First-principles data

crystal & space group & experiment & method & cell volume per atom [Å³/atom] \\
\hline
rhombohedral Co1 Fe5 Pd2 & R-3m & - & r2SCAN meta-GGA & 13 \\
monoclinic Cs1 Fe2 O4 & C2 & - & r2SCAN+U & 19 \\
orthorhombic Fe2 Ge2 Lu1 & Pbcm & - & r2SCAN meta-GGA & 15 \\
tetragonal Hf2 In1 Pd2 & P4/mbm & - & r2SCAN meta-GGA & 19 \\
BaSrBe2O(BO3)2 & P312 & - & r2SCAN+rVV10 & 12 \\
hexagonal Sm1 Zn5 & P6/mmm & volume 17.68 Å³/atom (diffraction) & DFT (PBE) & 18 \\
orthorhombic Cr1 F6 K1 Ni1 & Imma & - & r2SCAN+U & 15 \\
Ba2Co2O5 & Pmma & - & r2SCAN+U & 16 \\